{"compound": "TlSrPbTaO6", "space_group": "R3", "method": "DD-r²SCANH with spin-orbit coupling", "lowest direct band-to-band transition energy minus band gap in DD-r2SCANH [eV]": 0.03}
{"compound": "NaScV3O5", "space_group": "Pm", "method": "r²SCAN+U", "crystallographic density Dx [g/cm^3]": 4.64}
{"compound": "Cr3GeO6", "space_group": "P312", "method": "r²SCAN+U", "magnetic moment [μB per atom]": 0.0}
{"compound": "MnNiRhSn", "space_group": "F-43m", "lab value": "MnNiRhSn (L2_1 Heusler, Fm-3m): saturation moment per atom = 1.01 μB", "method": "r2SCAN meta-GGA", "magnetic moment [μB per atom]": 1.2}
{"compound": "α-titanium monoxide", "space_group": "C2/m", "method": "r2SCAN meta-GGA", "bulk elastic modulus [GPa]": 213}
{"compound": "Pb(OH)2 (lead hydroxide)", "space_group": "Pmn21", "lab value": "Pb(OH)2 (phase not stated): density = 5.69 g/cm³", "method": "r²SCAN+rVV10", "crystallographic density Dx [g/cm^3]": 6.62, "atomization energy per atom [eV atom⁻¹]": 3.80}
{"compound": "CsBiP2O7", "space_group": "Cm", "method": "r2SCAN meta-GGA", "mean atomic volume [Å^3/atom]": 18}
{"compound": "NaLa(CO3)2", "space_group": "Pmc21", "method": "PBE0", "magnetic moment [μB per atom]": 0.0}
{"compound": "Fe2CoB2", "space_group": "P4/mbm", "method": "r2SCAN meta-GGA", "enthalpy of formation [eV atom⁻¹]": -0.2}
{"compound": "MoCl3", "space_group": "Pmmn", "lab value": "MoCl3 (C2/c): volume = 22.32 Å³/atom (diffraction)", "method": "r2SCAN meta-GGA", "mean atomic volume [Å^3/atom]": 27}
{"compound": "Heusler ScPd2Al", "space_group": "Fm-3m", "method": "DFT (PBE)", "calculated E_gap [eV]": 0.0}
{"compound": "K2CoMn2S4", "space_group": "C222", "method": "DFT (PBE)", "crystallographic density Dx [g/cm^3]": 3.13, "signed distance to the hull of all other phases (positive above) [meV per atom]": 51, "atomization energy per atom [eV atom⁻¹]": 3.80, "density of states at the Fermi level [per eV per atom]": 0.15}